First-principles data

AgCuSc2Se4 (space group I-42m) / GW (G0W0@HSE06) / calculated minimum vertical band gap 2.604 eV
trigonal gold titanium fluoride (Au₂TiF₆) (space group P-31m), fixed Ag₂TiF₆ cell / r²SCAN / calculated minimum vertical band gap 1.093 eV
Cd3Sn2ZnO6 (space group C2) / HSE / calculated minimum vertical band gap 2.177 eV
tetragonal AlP (aluminum phosphide) (space group P4₂/mnm), (100) plane strained biaxially by +3% / RS-DDH / calculated minimum vertical band gap 2.192 eV [experiment: unstrained AlP (zincblende, F-43m): smallest direct gap = 3.62 eV (300 K, excitonic gap, photoluminescence)]
trigonal strontium silver telluride (SrAg₂Te₂) (space group P-3m1) / HSE / calculated minimum vertical band gap 1.718 eV / hole effective mass mh* harmonically averaged over directions 0.259 mₑ
monoclinic KNa₂PO₃S (space group Cm), (001) plane strained biaxially by -1.5% / MGGAC / calculated minimum vertical band gap 5.668 eV
orthorhombic B₃AlP₃As (space group Amm2), 3 GPa / r²SCAN (remark: doubtful: the gap is so narrow that the bands may be crossed or inverted) / calculated minimum vertical band gap 0.362 eV
tetragonal Mg₄SiSn (space group P4/mmm) / HSE / calculated minimum vertical band gap 0.393 eV
GaAl3Sb4 (space group Cm) / HSE / calculated minimum vertical band gap 1.050 eV
orthorhombic francium cesium bromide (FrCs₃Br₄) (space group Cmmm), (010) plane strained biaxially by -0.75% / HSE / calculated minimum vertical band gap 5.357 eV
cubic LuSeCl (space group F-43m) / DD-r2SCANH / calculated minimum vertical band gap 3.515 eV / median energy of optical transitions 7.641 eV
hexagonal rubidium beryllium phosphide (RbBeP) (space group P6₃/mmc) / GGA-PBEsol / calculated minimum vertical band gap 0.888 eV
orthorhombic In₃GaSbAs₃ (space group Amm2) / HSE12 / calculated minimum vertical band gap 0.686 eV
tetragonal beryllium osmium germanide (BeOsGe) (space group I4mm), fixed BeOsSi cell / r²SCAN / calculated minimum vertical band gap 1.674 eV
monoclinic ZrTiO₄ (zirconium titanate) (space group C2), (001) plane strained biaxially by -1.5% / HSE / calculated minimum vertical band gap 4.379 eV [experiment: unstrained ZrTiO4 (alloy, Pbcn): band gap = 3.65 eV (diffuse reflectance at room temperature)]
orthorhombic francium calcium telluride (Fr₂CaTe₂) (space group Ibam) / HSE / calculated minimum vertical band gap 2.900 eV
orthorhombic indium gallium arsenide (InGa₃As₄) (space group Pmm2), (010) plane strained biaxially by -1% / DFT-LDA / calculated minimum vertical band gap 0.148 eV [experiment: In0.25Ga0.75As (alloy, F-43m): band gap = 1.18 eV (film, strained on GaAs, optical measurement)]
orthorhombic magnesium mercury sulfide (Mg₃HgS₄) (space group Cmmm) / HSE / calculated minimum vertical band gap 1.152 eV
monoclinic CaV₂O₆ (calcium metavanadate) (space group C2/m), +1% strain along the [001] axis, no transverse cell relaxation / GGA-PBEsol (remark: doubtful: a control may not isolate what it is meant to, or may not be quite as described) / calculated minimum vertical band gap 2.871 eV
triclinic yttrium aluminum scandium oxide (YAl₂ScO₆) (space group P1) / GGA-PBEsol / calculated minimum vertical band gap 3.824 eV
sphalerite (zinc sulfide), +2% biaxial strain parallel to (110), zero out-of-plane strain / HSE / calculated minimum vertical band gap 3.131 eV [experiment: unstrained ZnS (zincblende, F-43m): band gap = 3.68 eV (300 K)]
orthorhombic indium gallium phosphide (InGaP₂) (space group Cmmm), 1.5 GPa / HSE / calculated minimum vertical band gap 1.882 eV [experiment: InGaP2 (alloy, F-43m) at ambient pressure: band gap = 1.9 eV (295 K)]
tetragonal strontium platinum hydride (Sr₂PtH₄) (space group I4/mmm), (001) plane strained biaxially by -1% / HSE / calculated minimum vertical band gap 1.806 eV / strain energy 0.881 meV per atom / average in-plane stress (tensile positive) -0.971 GPa
monoclinic In₃AlSbAs₃ (space group Cm) / HSE / calculated minimum vertical band gap 0.479 eV / hole effective mass mh* harmonically averaged over directions 0.104 mₑ / Voigt–Reuss–Hill shear modulus 30.70 GPa / E_Hill 78.16 GPa / Hill-averaged Poisson ratio 0.273 / theoretical Vickers hardness (Hv, empirical model) 4.636 GPa
trigonal MoSSe (space group P3m1) / optB86b-vdW / calculated minimum vertical band gap 1.106 eV
rhombohedral CdIn₄Sb₄S (space group R3m) / HSE / calculated minimum vertical band gap 0.269 eV
tetragonal Li₂Bi₂O₂SSe (space group P4mm) / HISS / calculated minimum vertical band gap 2.685 eV
trigonal Mg₃HgSe₂Te₂ (space group P3m1) / HSE12 / calculated minimum vertical band gap 1.720 eV / hole effective mass mh* harmonically averaged over directions 0.301 mₑ
hexagonal SrZnOTe (space group P6₃mc) / GGA-PBEsol / calculated minimum vertical band gap 1.894 eV
orthorhombic gallium aluminum arsenide (Ga₂AlAs₃) (space group Pmm2) / PBE0 / calculated minimum vertical band gap 2.340 eV
B2Sc3N5 (space group R3m) / HSE / calculated minimum vertical band gap 3.510 eV
orthorhombic CaHN (space group Pnma) / HSE / calculated minimum vertical band gap 3.483 eV